Simulation summary

* monoclinic ordered Ga0.5Al0.5BN2 (No. 6): evGW@r2SCAN calculated energy gap 5.71 eV
* monoclinic lanthanum scandium tantalum oxide LaScTa2O8 (No. 5), -3% biaxial strain in the (100) plane: optB88-vdW calculated energy gap 3.70 eV
* Sc4Ge2Br3Cl (Cm): TM calculated energy gap 0.00 eV
* monoclinic AlClBrI (No. 11): HSE06+D3 calculated energy gap 4.64 eV
* tetragonal AgEuSeF (No. 129): HSE06 (remark: doubtful) calculated energy gap 1.25 eV; vs experimental value: band gap = 2.11 eV (powder, diffuse reflectance spectroscopy)
* hexagonal Hf2N2Se (No. 194), -0.75% biaxial strain in the (0001) plane: DSH calculated energy gap 1.62 eV
* B20 MnGe: PBEsol calculated energy gap 0.00 eV; vs experimental value: band gap = 0 eV (a metal, no gap)
* β-Si3N4, at 3 GPa: GFN1-xTB (tight binding) calculated energy gap 4.95 eV; vs experimental value: Si3N4 (amorphous) at ambient pressure: band gap = 5.0 eV (stoichiometric)
* tetragonal W-Pt-Ag compound WPtAg (No. 129): HSE06 calculated energy gap 0.00 eV
* In3GaAlP5 (Cm): DD-RSH-CAM calculated energy gap 1.98 eV
* Ga3NP2 (Imm2), on the lattice of Al3NP2: HSEsol calculated energy gap 1.20 eV
* BaPtAu4 (Cmmm): HISS calculated energy gap 0.00 eV
* GeSn2S5Se (P3m1): HSEsol calculated energy gap 1.01 eV
* tetragonal indium aluminum nitride In2AlN3 (No. 119): M06-HF calculated energy gap 7.81 eV
* hexagonal Ni-In-Sn compound Ni3InSn2 (No. 191), +1.5% biaxial strain in the (0001) plane: SG4 calculated energy gap 0.00 eV
* tetragonal InAl2P2Bi (No. 119), on the lattice of InAl2P2Sb: CAM-B3LYP calculated energy gap 3.99 eV